{"formula": "wurtzite ZnO alloyed with Be at 25% of the cation sites", "case": "(0001) film at +2% biaxial strain, one quasi-random Zn36Be12O48 cell", "xc": "LDA", "remark": "not checked against measurements", "lattice parameter a [Å]": 3.115, "c-axis length [Å]": 4.845}
{"formula": "C36 TiCr2", "sg": "P63/mmc", "experiment": "a = 4.932, c = 16.01 Å (MgNi2 type (C36))", "xc": "r2SCAN", "lattice parameter a [Å]": 4.836, "unit cell dimension c [Å]": 15.686}
{"formula": "perovskite SrHfO3 with 2 La for Sr and 1 Sr vacancy in 8 formula units", "case": "lowest arrangement found, stress-free, space group Pm, pseudocubic axes a ≤ b ≤ c", "xc": "r2SCAN+rVV10", "remark": "not checked against measurements", "lattice parameter a [Å]": 4.057, "b lattice parameter [Å]": 4.057, "cell length c [Å]": 4.084, "formula-unit volume [Å3]": 67.22, "average bond angle at anions shared by neighboring octahedra [deg]": 156.8, "greatest deviation of any interaxial angle from 90° [deg]": 0.3}
{"formula": "(001) rs-SrO/rs-BaO SL", "case": "2 and 1 cation planes in turn, stress-free, space group I4/mmm, pseudocubic axes a ≤ b", "xc": "r2SCAN+rVV10", "remark": "not checked against measurements", "lattice parameter a [Å]": 5.289, "b lattice parameter [Å]": 5.289, "cell length c [Å]": 5.275, "formula-unit volume [Å3]": 36.89}
{"formula": "Ba-doped SrTiO3 perovskite (1 Ba replacing Sr per 4 f.u.)", "case": "(001) film at -1% biaxial strain, space group P4mm, pseudocubic axes a ≤ b", "xc": "r2SCAN+rVV10", "remark": "not checked against measurements; for one orientation of the dopants", "lattice parameter a [Å]": 3.885, "b lattice parameter [Å]": 3.885, "cell length c [Å]": 3.969, "formula-unit volume [Å3]": 59.90, "average bond angle at anions shared by neighboring octahedra [deg]": 175.7}
{"formula": "γ''-NbNi3", "sg": "I4/mmm", "experiment": "a = 3.624, c = 7.406 Å (γ'' (body-centred tetragonal))", "xc": "PBEsol", "lattice parameter a [Å]": 3.592, "unit cell dimension c [Å]": 7.387}
{"formula": "Al/Nb co-substituted Pca2₁ HfO2 (Al on 3.12% of cation sites, Nb on 3.12% of cation sites)", "case": "stress-free, one quasi-random Hf30AlNbO64 cell", "xc": "LDA", "remark": "not checked against measurements", "lattice parameter a [Å]": 5.179, "unit-cell parameter b [Å]": 4.961, "c-axis length [Å]": 4.986}
{"formula": "wurtzite AlN with Lu on 8.33% of the cation sites", "case": "stress-free, one quasi-random Al44Lu4N48 cell", "xc": "HSE06", "remark": "not checked against measurements", "lattice parameter a [Å]": 3.160, "c-axis length [Å]": 5.006}
{"formula": "Li and P co-doped wurtzite AlN (16.7% and 16.7% of cation sites, respectively)", "case": "stress-free, one quasi-random Al32Li8P8N48 cell", "xc": "r2SCAN+rVV10", "remark": "not checked against measurements", "lattice parameter a [Å]": 3.092, "c-axis length [Å]": 4.920}
{"formula": "Au3In", "sg": "Pmmn", "case": "with the a axis shorter than b", "experiment": "a = 4.746, b = 5.864, c = 5.168 Å (X-ray diffraction, on the paper's own axes)", "xc": "PBEsol", "lattice parameter a [Å]": 4.7198, "b-axis lattice constant [Å]": 5.8796, "unit cell dimension c [Å]": 5.1584}
{"formula": "wurtzite ZnO with Ca on 16.7% of the cation sites", "case": "stress-free, one quasi-random Zn40Ca8O48 cell", "xc": "HSE06", "remark": "not checked against measurements", "lattice parameter a [Å]": 3.337, "c-axis length [Å]": 5.261}
{"formula": "zinc blende GaN co-doped with 8.33% Mg and 8.33% Zr on the cation sites", "case": "stress-free, one quasi-random Ga40Mg4Zr4N48 cell", "xc": "LDA", "remark": "not checked against measurements", "lattice parameter a [Å]": 4.513}
{"formula": "anatase TiO2 with 2 Ga for Ti and 1 Mo for Ti in 8 formula units", "case": "lowest arrangement found, stress-free, space group Cm, the ideal anatase cell's axes a ≤ b", "xc": "PBEsol", "remark": "not checked against measurements", "lattice parameter a [Å]": 3.755, "b lattice parameter [Å]": 3.775, "cell length c [Å]": 9.710, "formula-unit volume [Å3]": 34.41, "greatest deviation of any interaxial angle from 90° [deg]": 0.2}
{"formula": "YIr2Si2", "sg": "I4/mmm", "experiment": "a = 4.048 Å (ThCr2Si2-type (low-temperature polymorph), 300 K, powder XRD)", "xc": "PBEsol", "lattice parameter a [Å]": 4.0382, "unit cell dimension c [Å]": 9.9048}
{"formula": "zinc blende GaN with Ca on 8.33% of the cation sites and Zr on 8.33% of the cation sites", "case": "stress-free, one quasi-random Ga40Ca4Zr4N48 cell", "xc": "r2SCAN+rVV10", "remark": "not checked against measurements", "lattice parameter a [Å]": 4.590}
{"formula": "wurtzite AlN with Ca on 16.7% of the cation sites and V on 8.33% of the cation sites", "case": "stress-free, one quasi-random Al36Ca8V4N48 cell", "xc": "PBEsol", "remark": "not checked against measurements", "lattice parameter a [Å]": 3.225, "c-axis length [Å]": 5.093}